Computed values

Crystal	Space group	Case	lab value	Functional	Remark	top zone-centre optical mode [1/cm]
GeGa2Te4	I-4m2	-	-	PET-MAD-S 1.6 (machine-learned potential)	without LO-TO splitting	203
orthorhombic RuGe2	Cmce	-	-	MACE-MPA-0 (machine-learned potential)	without LO-TO splitting	236
rhombohedral BaSrNI	R3m	-	-	PET-OMAD-S (machine-learned potential)	without LO-TO splitting	325
Co3Pt3PdZn	P4mm	-	-	MACE-MPA-0 (machine-learned potential)	without LO-TO splitting	222
HfZrO4	P-4m2	+3% biaxial strain in the (001) plane, other dimensions held	-	DFT-PBE	without LO-TO splitting	596
cubic GaSb	F-43m	with the lattice vectors of InSb	unstrained GaSb (zinc blende, F-43m): highest zone-centre phonon 225.6 cm⁻¹ (Raman scattering)	PET-MAD-S 1.6+D3(BJ) (machine-learned potential)	without LO-TO splitting	176
hexagonal Be	P6_3/mmc	+0.8% biaxial strain parallel to (0001)	-	optB86b-vdW	without LO-TO splitting	681
tetragonal Ba2PbTiO6	P4/mmm	-	-	MACE-MPA-0 (machine-learned potential)	without LO-TO splitting	643
TiAl	P-6m2	+1% biaxial strain in the (0001) plane	-	DFT-PBE	without LO-TO splitting	337
15R-SiC	R3m	-	highest zone-centre phonon 965 cm⁻¹ (15R, Raman)	DFT-PBE	without LO-TO splitting	911
rhombohedral Zn5SSe2Te2	R3m	-	-	PET-MAD-S 1.6 (machine-learned potential)	without LO-TO splitting	308
2H-InAs	-	-	InAs (P63mc): highest zone-centre phonon 217.2 cm⁻¹ (nanostructure, 78 K, Raman scattering)	DFT-PBE	without LO-TO splitting	201
cubic TiNi2Al	Fm-3m	-	-	EAM (force field)	without LO-TO splitting	261
cubic Na2Cd3Te4	P-43m	with the lattice vectors of Na2Mg3Te4	-	PET-OMAD-S (machine-learned potential)	without LO-TO splitting	228
CsICl2	R-3m	-	-	DFT (LDA)	without LO-TO splitting	272
WSSe	-	sheet, +1.5% biaxial strain in its plane	-	Stillinger-Weber (force field)	without LO-TO splitting	483